Simulation summary

Crystal & Symmetry & System & Method & Calculated E$_g$ [eV] & experiment \\
\hline
cubic perovskite STO & - & uniaxial strain ∥ [110]: +2.4%, transverse dimensions constant & GW (G₀W₀@LDA) & 3.2 & unstrained SrTiO3 (Pm-3m): band gap 3.2 eV (powder, photoelectrochemical photocurrent spectrum) \\
stishovite (SiO2) & P42/mnm & - & revPBE & 5.6 & optical gap 8.75 eV (single crystal, 290 K, optical absorption threshold) \\
lutetium tantalate (LuTaO$_4$) & P-4m2, no. 115 & - & DFT (r2SCAN) & 2.5 & - \\
Ti3Hf2C2N3 & Imm2 & - & LAK & 0.0 & - \\